Computed values

Formula & Symmetry & lab value & Functional & Remark & Result \\
\hline
orthorhombic RhSbTe & #29 & - & r²SCAN & - & high-frequency relative permittivity 22.77; frequency of the softest optical mode at the Brillouin-zone center 92 cm^-1; wavenumber of the highest vibrational mode at the Brillouin zone center with TO–LO splitting 238 cm^-1 \\
BN & F-43m & highest zone-centre phonon = 1056 cm⁻¹ (zinc blende (cubic), Raman scattering) & r2SCAN+D4 & without LO-TO splitting & ω_max(Γ) 1051 cm^-1 \\